Within PBE+D3(BJ), the (110) surface of rock-salt LiCl in Fm-3m (7.2 Å film) is found to have an E_surf of 0.51 J m⁻².

Within DFT-PBEsol, the orthorhombic TiW (010) surface in Cmmm, orthorhombic (thickness t = 11.3 Å) is found to have an E_vac − EF of 4.72 eV.

Experiment gives bulk V2O5 (orthorhombic Pmmn) an optical gap of 2.08 eV (powder, 300 K, UV-vis diffuse reflectance). Within DFT-PBEsol, the (010) surface of α-V2O5 in Pmmn (11.5 Å film) is found to have a theoretical E_gap of 1.10 eV.

Within DFT-PBE, In incorporated on the Ta sublattice in a sheet of TaS2 (8.33% In doping) is found to have a vertical height h between the lowest and highest atoms of 3.062 Å, an average of the 6 shortest interatomic distances from the doping site of 2.597 Å and a relative change in area per atom of 2.961 %.

Ge incorporated on the Sb sublattice in rhombohedral TlSbPF in R3m, rhombohedral (substituted fraction x = 1/7) was studied in DFT-PBE (remark: doubtful), where its M_tot per cell equals 0.407 μB and its maximum local spin moment equals 0.061 μB.

Within DFT-PBE, a neutral vacant Hf site (site 4 of 4) in monoclinic Hf4TiCN4 in Cm, monoclinic (30-atom supercell) (remark: doubtful: the average over energy may be far from the value at the Fermi level itself, and can even change the other way) is found to have a near-Fermi-level density of states (DOS, window half-width ≈ 0.4 eV) of 0.269 states/eV per atom.

The (010) surface of BeCd2SSe2 in Imm2 (12.3 Å film) was studied in DFT-PBE, where its EA equals 4.04 eV.

the tetragonal Zr2N (100) surface in P42/mnm, tetragonal (thickness t = 13.4 Å) was studied in DFT-PBEsol, where its near-Fermi-level density of states (DOS, window half-width ≈ 0.2 eV) equals 0.808 states/eV per atom.

In experiments on GaTe0.5Se0.5 (alloy, monoclinic, C2/m), the band gap is 1.8 eV (nanostructure, photoluminescence). A two-dimensional structure of trigonal ordered GaTe0.5Se0.5 in P-3m1, trigonal (layer count 2) was studied in PBE0@PBE, where its theoretical Eg (direct) equals 2.405 eV.

Within PBE+D3(BJ), the trigonal ordered Hg0.5Zn0.5Se (11-20) surface in P3m1, trigonal (thickness t = 6.3 Å) is found to have an EA of 4.28 eV.

the orthorhombic NbW (010) surface in Cmmm, orthorhombic (thickness t = 6.8 Å) was studied in DFT-PBE, where its E_surf equals 2.76 J m⁻².

A sheet of PbSnSe2Te in R3m (2 layers) was studied in DFT (LDA) (remark: doubtful), where its E_vac − EF equals 4.99 eV.